Calculated properties

ScGa₃N₄ (Pm-3m) | DFT (PBEsol) | volume: 10 Å³/atom
Na₃Hg (Fm-3m) | WC | density of states within about 0.2 eV of the Fermi level: 0.422 states/eV per atom | mean Fermi velocity: 7.956 10⁵ m/s
CdHgSSe (P3m1), -3% biaxial strain parallel to (0001), zero out-of-plane strain | optB88-vdW | energy relative to the unstrained cell: 18.30 meV/atom | mean in-plane stress, positive in tension: -3.605 GPa
HfTi4C2N3 (R3m), -0.5% biaxial strain in the (0001) plane | PET-OMat-S (machine-learned potential) | volume: 10 Å³/atom
KLiMn₃S₆ (C2), at p = 12 GPa | DFT (PBEsol) (remark: doubtful) | lattice constant a: 5.175 Å | lattice constant b: 9.691 Å | lattice constant c: 6.805 Å | density: 4.224 g/cm³ | mean distance to the nearest neighbour: 2.273 Å | mean distance from the S site to its 3 nearest neighbours: 2.236 Å
CrHfCN (P4/mmm) | LAK | density of states within about 0.2 eV of the Fermi level: 0.207 states/eV per atom | mean Fermi velocity: 6.609 10⁵ m/s | spin polarisation near the Fermi level: 37.42 % | largest spin moment on one atom: 2.600 μB
SnGeSi₄N₈ (Pm) | HSE06@PBE | computed band gap: 4.0 eV
AuGaGeTe4 (Ama2) | DFT (PBE) | density of states within about 0.4 eV of the Fermi level: 0.495 states/eV per atom | energy relative to the I-4 order: 68.75 meV/atom
Pt₆GeSi₂ (P31m), at p = 6 GPa | DFT (PBEsol) | lattice constant a: 6.570 Å | lattice constant c: 3.451 Å | density: 16.72 g/cm³ | mean distance to the nearest neighbour: 2.425 Å | shortest distance from Pt to its first shell of neighbours: 2.353 Å | longest distance from Pt to its first shell of neighbours: 2.850 Å
BaSn₅ (P6/mmm) | DFT (PBEsol) | lowest optical phonon at the zone centre (negative if imaginary): 34.65 cm⁻¹
InGa₂As₃ (Pm), Pm atomic arrangement with 50% mixed pairs | DFT-LDA (remark: doubtful: it includes the strain energy of another functional's geometry) | formation energy: -0.3 eV/atom
BAl2N3 (P3m1), at 3 GPa | DFT (PBEsol) | change in volume: -1.267 %
Sc₃InN₄ (C2/m), at p = 3 GPa | DFT (PBE) | lattice constant a: 10.62 Å | lattice constant b: 3.223 Å | lattice constant c: 5.563 Å | density: 5.409 g/cm³ | mean distance to the nearest neighbour: 2.233 Å | shortest distance from Sc to its first shell of neighbours: 2.211 Å
RbGeBrI₂ (Cm), +3.6% uniaxial deformation along [001] | DFT (PBEsol) (remark: without LO-TO splitting) | highest zone-center phonon: 178 cm-1
Al₃In (I4/mmm), +2% (001) biaxial strain | DFT-LDA (remark: doubtful: the k-mesh, or the interpolation on it, may be too coarse; without LO-TO splitting) | highest zone-center phonon: 249 cm-1
InGaN₂ (Pmc2₁) | DFT (PBEsol) | lattice constant a: 3.339 Å | lattice constant b: 5.844 Å | lattice constant c: 5.451 Å | density: 6.638 g/cm³ | mean distance to the nearest neighbour: 1.998 Å
CoPt₂NiSi₄ (Pm), +4.5% [001]/[010] shear strain | DFT (PBEsol) | density of states within about 0.2 eV of the Fermi level: 0.261 states/eV per atom | energy relative to the unstrained cell: 9.686 meV/atom | shear stress: 5.216 GPa
Hf₂TiNbN₄ (Cmmm), +0.5% (001) biaxial strain | SevenNet-0 (machine-learned potential) | volume: 11 Å³/atom
Na₆BiSbO₈ (P2) | DFT (PBEsol) | electron effective mass: 0.42 m_e
PdCrO₂ (C2/m), -1.5% uniaxial deformation along [010] | DFT (PBE) | largest spin moment on one atom: 2.623 μB | energy relative to the unstrained cell: 1.882 meV/atom | uniaxial stress, positive in tension: -3.370 GPa [observed: unstrained PdCrO2 (delafossite, R-3m): ordered moment = 2.2 μB (single crystal, for Cr, 2 K, single-crystal neutron diffraction)]
Ta₂VC₃ (C2/m), ordered, space group C2/m | SCAN | density of states within about 0.4 eV of the Fermi level: 0.407 states/eV per atom
Cs2AlGaS4 (C2), +1.2% biaxial strain in the (001) plane | MS2 | volume: 32 Å³/atom
ZnBe2N2 (P-3m1) | DFT (PBEsol) | hole mass (harmonic mean over directions): 0.612 m_e
Mg10GeBi (C2), +0.8% biaxial strain in the (001) plane | DFT (PBE) | density of states within about 0.4 eV of the Fermi level: 0.441 states/eV per atom | mean in-plane stress, positive in tension: 0.455 GPa
Ba₃ZnV₂O₉ (P-3m1) | r2SCAN meta-GGA | magnetic moment: 0.0 μB/atom
ZnCd₂Hg₃S₃Te₃ (Cm), -0.5% (001) biaxial strain | Stillinger-Weber (force field) | volume: 28 Å³/atom
Ge3Si3N8 (Pm) | HSE06@PBE | computed smallest direct gap: 4.961 eV
CrTaC₂ (P4/mmm), in the VTaC₂ lattice | PET-OMat-S (machine-learned potential) | elastic constant C44: 120.1 GPa
WSn₂ (P6₂22) | DFT (PBE) | computed band gap: 0.0 eV
Mo₂SSe₃ (P-3m1), +0.75% (0001) biaxial strain | DFT-LDA | volume: 19 Å³/atom
InGa3P4 (R3m), -3% biaxial strain in the (0001) plane | GFN1-xTB (tight binding) | energy relative to the unstrained cell: 20.26 meV/atom | mean in-plane stress, positive in tension: -4.889 GPa
tetragonal HfO₂, at p = 2 GPa | DFT (PBE) (remark: without LO-TO splitting) | highest zone-center phonon: 665 cm-1 [observed: HfO2 (P21/c) at ambient pressure: highest zone-centre phonon = 773 cm⁻¹ (Raman scattering)]